Computed values

crystal	symmetry	case	theory	remark	result	measured
GaS	-	neutral S vacancy in a sheet, 36-atom cell	HSE06@PBE	-	computed widest gap near the Fermi level 1.540 eV; computed gap between filled and empty levels 1.540 eV	-
Sn2PbGe3Se6	-	free-standing 2D crystal	DFT (PBEsol)	-	mean distance to the nearest neighbour 2.609 Å; height between the outermost atoms 2.766 Å; lattice constant a 5.915 Å; lattice constant b 9.208 Å; mean distance from Sn to its 5 nearest neighbours 2.894 Å; mean distance from Pb to its 5 nearest neighbours 2.941 Å	-
Na2TiMoO6	R3, rhombohedral	Al replacing Ti, 1 in 4	optB86b-vdW	doubtful	net spin moment of the cell 0.333 μB; largest spin moment on one atom 0.027 μB	-
ordered Mg0.75Cd0.25	-	slab model of the (111) surface, about 8 Å thick, with Bi for the outermost Cd	rSCAN	-	computed band gap 0.00 eV	-
thortveitite-type In2Ge2O7	C2/m, monoclinic	(110) slab, 10.5 Å film	PBE0@PBE	-	electron affinity 5.07 eV	-
MgO	F-43m	(110) surface, 8.2 Å film	HSE06@PBE	-	computed band gap 4.33 eV	bulk MgO (phase not stated): band gap = 7.8 eV (bulk value, approximate)
chalcopyrite CuGaSe2	I-42d	-	PET-MAD-S 1.6+D3(BJ) (machine-learned potential)	-	volume 21.5 Å³ per atom	volume = 21.76 Å³/atom (293 K, diffraction)
CoAgAl2	P4/mmm, tetragonal	(110) slab, 6.1 Å film	MACE-MPA-0 (machine-learned potential)	-	surface energy 1.34 J/m²	-
β-FeB	Pnma, orthorhombic	(001) slab, 7.9 Å film	DFT (PBEsol)	-	density of states within about 0.2 eV of the Fermi level 0.667 states/eV per atom; spin polarisation near the Fermi level -42.91 %; largest spin moment on one atom 1.850 μB	-
AlBN2	P3m1	(11-20) surface, 4.3 Å film	DFT (PBE)	-	surface energy 1.31 J/m²	-
ordered AlAs0.5Sb0.5	P-4m2, tetragonal	-	DFT (PBE)	-	volume 26.9 Å³ per atom	-
Bi2Se3	Pnma, orthorhombic	(100) slab, 11.7 Å film	HSE06@PBE	-	computed smallest direct gap 1.550 eV	bulk Bi2Se3 (tetradymite, R-3m): band gap = 0.27 eV (298 K)
Ta2Nb4CN2	C2, monoclinic	-	LAK	-	density of states within about 0.4 eV of the Fermi level 0.324 states/eV per atom	-
ordered Cd0.5Hg0.5Te	P3m1, trigonal	(11-20) slab, 9.2 Å film	DFT (r2SCAN)	-	ionization potential 5.45 eV	-
W2MoGe6	C222, orthorhombic	-	PET-MAD-S 1.6+D3(BJ) (machine-learned potential)	-	volume 14.7 Å³ per atom	-
PbAs2O6	P-31m, trigonal	Sn replacing As, 1 in 6	DFT (PBEsol)	-	substitution energy 0.42 eV	-